Calculated properties

formula, space group, case, method, remark, computed lowest direct bandgap [eV], expt.
HfSSe, C2/m, -, HSE06, -, 1.123, -
Ge2N2O, Cmc2_1, (001) plane strained biaxially by +1%, PBE, -, 2.489, -
Ag2Cu2TeO6, C2/m, -, PBE0, "doubtful: the step to a band edge, which was taken from another method's bands, may not hold here", 2.946, -
K2Li2GeSe4, Fddd, -, HSEsol, -, 2.236, -
TaCl2I2, Immm, -, rev-vdW-DF2, -, 1.020, -
RbGeI3, P21/m, -, HSE06@PBE, -, 3.266, -
InAl2N3, Cm, (010) plane strained biaxially by +1%, PBE0@PBE, -, 3.307, -
InTe (indium monotelluride), P6_3/mmc, uniaxial strain ε = +0.75% along [11-20], PBE0, -, 1.467, "InTe (P63/mmc): band gap = 1.8 eV (film, 2 layers, scanning tunnelling spectroscopy)"
ordered In0.5Al0.5Sb, P3m1, "+5.4% shear, axes [11-20] and [0001]", GW (G0W0@LDA), -, 0.696, -
α-lithium aluminum hexahydride, -, -, HSE06@PBE, -, 4.936, -
GaAlAs2, P3m1, -, HSE06, -, 1.392, -
cubic perovskite SnHfO3, -, external pressure of 6 GPa, PBE0@PBE, -, 3.351, -
HfWO5, I4mm, -, LDA, -, 1.410, -
Ca4GeN4, P2_1/c, (010) plane strained biaxially by +3%, HSE06, -, 2.340, -
ordered W0.5Mo0.5Se2, P-6m2, "biaxially strained by +2.25% in the (0001) plane, cell otherwise fixed", PBE+D3(BJ), -, 1.114, "unstrained W0.5Mo0.5Se2 (alloy, P63/mmc): smallest direct gap = 1.6 eV (80 K, reflectance)"
ordered Mg0.5Cd0.5Se0.25Te0.75, Fmm2, (001) plane strained biaxially by +1.6%, GLLB-SC, -, 2.576, -
Zn4SSe2Te, Cm, -, r2SCAN, -, 1.567, -
wakefieldite (yttrium orthovanadate), -, "+3% [110] uniaxial strain, lateral dimensions fixed", PBEsol, -, 2.885, unstrained YVO4 (I41/amd): band gap = 3.8 eV
h-boron nitride, P6_3/mmc, "+1.5% [1-100] uniaxial strain, lateral dimensions fixed", LDA, -, 3.376, "BN (hexagonal layered, P63/mmc): smallest direct gap = 6.36 eV (film, 300 K, photocurrent excitation spectroscopy)"
HfSnSi2O8, Pm, -, LDA, -, 2.314, -
Zr2As2ClBr, -, sheet, HSE06@PBE, -, 1.847, -
PbSnO3 (lead metastannate), P4mm, -, GW (G0W0@PBE), -, 3.550, "PbSnO3 (Fd-3m): band gap = 2.8 eV (powder, UV-vis diffuse reflectance)"
ordered Si0.5Ge0.5, Cm, -, vdW-DF-C09, -, 0.671, -
Al3InN4, R-3m, at 20 GPa, PBEsol, -, 3.727, -